Crystal & Space group & System & Theory & Remark & Result & experiment \\
\hline
tetragonal ZnAl & P4/mmm & (110) slab, slab thickness = 11.9 Å & HSE06 hybrid DFT & - & vacuum work function 4.48 eV & - \\
triclinic Pt8PdAl2 & P-1 & V_Pt⁰ (site 4 of 4), 33-atom supercell & DFT (PBEsol) & - & electronic DOS in a window of about ±0.4 eV centered on the Fermi energy 0.733 states/eV per atom & - \\
orthorhombic LaGe5 & Immm & V_Ge⁰ (10-fold site), 24-atom cell, Ge-rich growth conditions & MACE-MPA-0 (machine-learned potential) & - & E_form 0.01 eV & - \\
CuNbO3 & P-1 & (010) surface, 4.5 Å film & r²SCAN+D3(BJ)-ATM & - & computed minimum direct band gap 1.280 eV & bulk CuNbO3 (C2/m): smallest direct gap 2.09 eV (powder, diffuse reflectance) \\
monoclinic Ti2NbAl9 & C2/m & - & rev-vdW-DF2 & - & electronic DOS in a window of about ±0.4 eV centered on the Fermi energy 0.359 states/eV per atom & - \\
orthorhombic Au3Ag4 & Immm & (010) slab, slab thickness = 4.1 Å & DFT (PBEsol) & doubtful & electronic DOS in a window of about ±0.2 eV centered on the Fermi energy 0.326 states/eV per atom & - \\
TaW3Si8 & C2/m & (001) surface, 4.0 Å film & DFT (PBEsol) & - & electronic DOS in a window of about ±0.2 eV centered on the Fermi energy 0.891 states/eV per atom & - \\
trigonal Y3Pt2Au3 & P31m & Pt_Au⁰, 24 atoms per supercell, pure elements as reference & OFR2 & doubtful: it includes the strain energy of another functional's geometry & E_form -0.33 eV & - \\